Calculated properties

GeTiO3 (R-3), free-standing 2D crystal, 2-layer slab; r2SCAN meta-GGA (remark: doubtful: the cells may differ in a second way, such as a distortion that only some of them made, so their differences needn't come from the stated change); ionization energy 5.56 eV
CdTiBr3Cl3, sheet; DFT (PBE); ionization energy 7.34 eV
(110) NaAlAsI surface (Fmmm), d_slab = 11.7 Å; HSE06@PBE; ionization energy 4.68 eV
WMoS2Se2 (Pm), free-standing 2D crystal, 3-layer slab; HSE06@PBE (remark: doubtful: the step to a band edge, which was taken from another method's bands, may not hold here); ionization energy 5.94 eV
(010) monoclinic Cu2SnS3 surface, d_slab = 11.4 Å; HSE06 hybrid DFT; ionization energy 5.62 eV; vs experiment: Cu2SnS3 (Cc): ionisation energy 5.18 eV (powder, photoemission yield spectroscopy)
(100) InAlO3 surface (C2/m), d_slab = 12.6 Å; DFT (PBEsol); ionization energy 6.73 eV
(010) Cu2InAlO4 surface (C2/m), d_slab = 7.6 Å; DFT (PBE); ionization energy 4.54 eV
NaBiO2 (C2/c), (001) surface, 9.6 Å film; PBE+D3; ionization energy 4.54 eV
BaNCSCl (P21/m), (010) surface, 11.4 Å film; DFT (PBE); ionization energy 5.57 eV
Ga2AlP2Sb, (11-20) surface slab, thickness ≈ 8 Å, indices referred to the ordered cell, Bi substituted for the outermost Sb; DFT (PBEsol); ionization energy 4.82 eV
B6C3SeS2, sheet; PW91 (remark: doubtful); ionization energy 4.80 eV
(110) Hg2SeTe surface (Pmc2_1), d_slab = 11.6 Å; r²SCAN+rVV10; ionization energy 5.25 eV